Q: What does r2SCAN+rVV10 give for GeS2 [Pmc21]?
A: The calculated energy gap is 1.52 eV.
Experimentally, GeS2 (amorphous) has an optical gap of 3.2 eV (298 K, approximate).

Q: What does r2SCAN, harmonic give for Li₄NaF₅ [C2/m]?
A: The lowest zone-centre optical mode frequency calculated with r2SCAN (negative if imaginary) is 133 cm⁻¹, the r2SCAN maximum zone-center phonon frequency without the nonanalytic correction is 531 cm⁻¹, the lowest cell-doubling phonon frequency (r2SCAN, negative if imaginary) is 85 cm⁻¹, the wavenumber of the largest imaginary mode at the r²SCAN level (written as negative, 0 if absent) is 0 cm⁻¹, the phonon cutoff frequency from r2SCAN is 621 cm⁻¹ and the first moment of the normalized r2SCAN phonon density of states is 303 cm⁻¹.

Q: What does HSE give for Ga₂AuLiTe₄ [I4̄2m]?
A: The calculated energy gap is 0.94 eV.

Task: estimate the r2SCANh result for ZnAs₂ [Pna2₁].
Answer: magnetization M 0.00 μ_B/atom

Q: What does HSE give for TiZnBi₂O₆ [Pc]?
A: The calculated energy gap is 3.26 eV.

Q: What does HSE06, on the structure from r2SCAN, of the electrons alone, at long wavelengths give for Al₅Gd₃O₁₂ [Ia3̄d]?
A: The refractive index anisotropy (Δn) is 0.000 and the RI is 1.842.

Q: What does Boltzmann equation in r2SCAN give for HfGeO4 [I41/amd] (temperature: 300)?
A: The isotropic average of the lattice thermal conductivity tensor at room temperature (Boltzmann transport, r2SCAN meta-GGA) is 12.95 W m⁻¹ K⁻¹, the lattice thermal conductivity along the least conductive direction at room temperature (BTE, r2SCAN) is 12.26 W m⁻¹ K⁻¹, the κ_L,max/κ_L,min at room temperature (r2SCAN, BTE) is 1.17, the ⟨Γ/ω⟩ (phonon BTE, r2SCAN, 300 K) is 1.37 % and the fraction of the phonon thermal conductivity carried by interband tunneling at room temperature (r2SCAN BTE) is 2.85 %.

Q: What does r2SCAN+rVV10 give for LiBSe₂ [P4̄m2]?
A: The heat of formation is -0.54 eV per atom.

Task: estimate the r²SCAN result for a (022̄1)-oriented Ni₃BaP₇ surface [R3m].
Answer: surface energy σ 0.31 J/m^2

Q: What does r2SCANh give for Zn₁₀GeSi₈As₁₆Te₄ [I4̄]?
A: The heat of formation is -0.30 eV per atom.

Q: What does r²SCAN give for a (101̄2)-oriented Ta₃MgN₄ surface [P6₃/mmc]?
A: The work function φ is 3.76 eV.

Task: estimate the r2SCAN+rVV10 result for ZrTeSe₂ [P2₁/m].
Answer: bulk modulus 22 GPa

Q: What does r²SCAN give for HfPbO₃ [R3c]?
A: The V/N is 14.2 Å³/atom.
Experiment gives HfPbO3 (Pbam) a volume of 14.10 Å³/atom (100 K, diffraction).

Task: estimate the DD-r2SCANH with spin-orbit coupling result for CuAlSi2As4 [I-42m].
Answer: energy by which the lowest direct gap exceeds the band gap with the DD-r2SCANH functional 0.21 eV

Q: What does r²SCAN give for a (101)-oriented LaBO₃ surface [Pnma]?
A: The ionization potential (IP) is 5.70 eV.

Task: estimate the r2SCAN+rVV10 result for Ba₁₆GeO₁₇ [P2₁/m].
Answer: shear modulus 32 GPa and modulus of elasticity 82 GPa